- tetragonal Pb<sub>2</sub>MnO<sub>4</sub> [P-42<sub>1</sub>c]: r2SCAN+rVV10 computed least direct gap 1.97 eV
- pyrochlore Y<sub>2</sub>Ti<sub>2</sub>O<sub>7</sub> [Fd-3m], structure relaxed at the r²SCAN level: an optimally tuned hybrid with spin-orbit coupling computed least direct gap 4.84 eV
- monoclinic K<sub>4</sub>Ge(P<sub>2</sub>S<sub>6</sub>)<sub>2</sub> [C2/c], after r2SCAN+rVV10 structural relaxation: G0W0 from r2SCAN, plus r2SCAN's shift by spin-orbit coupling computed least direct gap 4.00 eV
- melilite-type Sr<sub>2</sub>CdGe<sub>2</sub>OS<sub>6</sub>: HSEsol computed least direct gap 3.67 eV [measured: band gap 2.95 eV (tetragonal)]
- rhombohedral AsI<sub>3</sub> [R-3], after r2SCAN+rVV10 structural relaxation: r2SCANh computed least direct gap 2.90 eV
- NaCl-type BaO: BLYP computed least direct gap 2.34 eV [measured: smallest direct gap 3.98 eV (NaCl type, single crystal, 2 K, direct gap at X point)]
- monoclinic AuSe [C2/m]: B3LYP (remark: it relaxed far from the starting structure) computed least direct gap 2.48 eV
- orthorhombic Ca<sub>10</sub>Ge<sub>16</sub>B<sub>6</sub>O<sub>51</sub> [Pba2]: HSE06+D3 computed least direct gap 5.18 eV
- rhombohedral BiI<sub>3</sub>, after r2SCAN+rVV10 structural relaxation: HSE06 with spin-orbit coupling computed least direct gap 1.88 eV [measured: smallest direct gap 1.96 eV (single crystal, spectroscopic ellipsometry)]
- chalcopyrite CuAlS<sub>2</sub>: HSEsol computed least direct gap 3.07 eV [measured: band gap 3.6 eV (chalcopyrite)]
- vacancy-ordered double perovskite Rb2TeBr6 [Fm-3m]: rVV10 computed least direct gap 1.99 eV
- CoTiO3 [R-3], on the r2SCAN+U structure: G0W0 from r2SCAN+U computed least direct gap 3.29 eV
- hexagonal Hg<sub>3</sub>AsS<sub>4</sub>Cl [P6<sub>3</sub>mc]: HSE06+D3 computed least direct gap 2.75 eV
- InSb-I, after r2SCAN+rVV10 structural relaxation: r2SCAN0 computed least direct gap 1.13 eV [measured: band gap 0.16 eV]
- orthorhombic CsCu<sub>2</sub>I<sub>3</sub> [Cmcm]: vdW-DF2 computed least direct gap 1.80 eV
- cubic Bi<sub>12</sub>TiO<sub>20</sub> [I23], structure relaxed at the r²SCAN level: B3LYP computed least direct gap 4.38 eV